Simulation summary

At the r2SCAN level, a (0001) slab of rhombohedral TaCo2Ni in R-3m (18.5 Å thin film) shows a density of states N(E) averaged over approximately EF ± 0.2 eV of 0.544 states/eV per atom, a spin polarization around the Fermi energy of -65.15 % and a maximum atom-resolved spin moment of 1.179 μB.
At the MVS level, triclinic BiBr in P-1 shows a computed maximum gap around the Fermi energy of 1.255 eV and a computed energy separation between the highest filled and lowest empty states of 1.255 eV. As measured, BiBr (C2/m) has a band gap of 0.26 eV (4.2 K, scanning tunnelling spectroscopy away from step edges).
According to PBEsol, monoclinic MgCdZn4O6 in C2/m has a B0 of 163 GPa.
At the r2SCAN level, a (110) slab of tetragonal PdAuAgCu in P4mm (6.1 Å thin film) shows a surface energy of 1.34 J/m².
According to r2SCAN, a (110) slab of tetragonal RbAuC2 in P4/mmm (9.5 Å thin film) has an E_vac − E_CBM of 2.54 eV.
According to OFR2, orthorhombic ScHfAg in Pnma (remark: doubtful: it includes the strain energy of another functional's geometry) has an enthalpy of formation of -0.09 eV per atom.
At the PBEsol level, a (110) slab of cubic TiNb2Sn in F-43m (7.0 Å thin film) shows a surface energy of 1.93 J/m².
According to r2SCAN+D4, the (010) surface of Al2Cu in P21/m (5.6 Å film) has a surface energy of 1.28 J/m².
According to DD-r2SCANH, monoclinic Au2AsPO8 in C2 has a computed band gap of 4.39 eV.
At the r2SCAN level, trigonal Hf6Ga2N in P-3m1 shows an enthalpy of formation of -0.65 eV per atom.
According to BEEF-vdW, a Ti(Al) center in tetragonal RuAl2 in I4/mmm (1-in-18 replacement) has a substitutional energy of 0.56 eV.
At the r2SCAN+SOC level, an As(Ir) center in hexagonal IrAl3 in P6_3/mmc (12.5% As doping) shows a density of states N(E) averaged over approximately EF ± 0.4 eV of 0.203 states/eV per atom.
According to SevenNet-l3i5 (machine-learned potential), monoclinic Ba8Ga3FeSe4 in Cm has a Debye temperature from elastic wave velocities of 155.4 K.
At the SCAN level, cubic Nb8Mn3Fe5 in Pm-3m shows a density of states N(E) averaged over approximately EF ± 0.4 eV of 0.680 states/eV per atom, a spin polarization around the Fermi energy of 35.11 % and a maximum atom-resolved spin moment of 1.864 μB.
At the PET-OMat-S (machine-learned potential) level, a neutral N(i) center in rhombohedral Ca2Pt3Zn in R-3m (24 atoms per supercell, pure elements as reference) shows a defect formation enthalpy ΔHf of 1.79 eV.
At the PBEsol level, a neutral V(Zn) center (site 2 of 3) in orthorhombic Sr5Zn6 in Cmmm (supercell size: 33 atoms) shows a density of states N(E) averaged over approximately EF ± 0.4 eV of 0.858 states/eV per atom.
According to LAK, a (110) slab of cubic AgSnSb in F-43m (7.1 Å thin film) (remark: doubtful: it includes the strain energy of another functional's geometry) has a surface energy of 0.29 J/m².
According to PBEsol, orthorhombic AuAg4Al in Cmmm has a density of states N(E) averaged over approximately EF ± 0.2 eV of 0.275 states/eV per atom.
According to r2SCAN, a (100) slab of tetragonal HfNb2Si2 in P4/mbm (6.8 Å thin film) has a computed band gap of 0.00 eV.
At the r2SCAN level, a (11-20) slab of rhombohedral CsPtF6 in R-3m (12.0 Å thin film) shows a surface energy of 0.10 J/m².
According to WC, a thin (010)-oriented layer of Pt5In (thickness ≈ 8 Å, indexed as {110} in the underlying cubic cell, Au substituted for the outermost Pt) has a density of states N(E) averaged over approximately EF ± 0.2 eV of 0.662 states/eV per atom.
According to r2SCAN+rVV10, monoclinic NbPt2Se3Te3 in Cm has a computed band gap of 0.00 eV.
According to r2SCAN+D3(BJ), a Bi(Sn) center in monoclinic TiSnNbS6 in Cm (25% Bi doping) has an a-axis length of 13.18 Å, a b lattice parameter of 3.510 Å, a lattice constant c of 8.470 Å, an average nearest-neighbor distance at the 6-coordinate dopant site of 2.704 Å and an atomic volume change ΔΩ/Ω0 of 1.691 %.
At the SCAN+rVV10 level, a neutral V(O) center (site 2 of 6) in monoclinic MgZn2O3 in Pm (24 atoms per supercell, pure elements as reference) (remark: doubtful: it includes the strain energy of another functional's geometry) shows a defect formation enthalpy ΔHf of 4.82 eV.